formula	symmetry	system	functional	result	lab value
Cr3B4	#71	-	BLYP	formation energy -0.33 eV per atom	formation enthalpy -281.2 kJ/mol (orthorhombic, 298 K)
CsSbSe2	#14	structure from r2SCAN with the rVV10 vdW correction	G0W0 from r2SCAN	calculated minimum direct band gap 2.60 eV	-
antifluorite Na2S	#225	-	r2SCANh	formation energy -1.29 eV per atom	formation enthalpy -365 kJ/mol, or -1.26 eV/atom (298 K, thermochemical tables)
MgO	Fm-3m	-	optB86b-vdW	speed of sound for longitudinal waves 9.57 km/s; transverse elastic wave velocity 5.97 km/s; Debye temperature θ_D 924 K	longitudinal speed of sound 9.707 km/s (rock salt, 300 K, Hill average of single-crystal elastic constants, ultrasonic pulse), transverse speed of sound 6.01 km/s (periclase, 298 K, isotropic average from elastic moduli), Debye temperature 950 K (cubic, single crystal)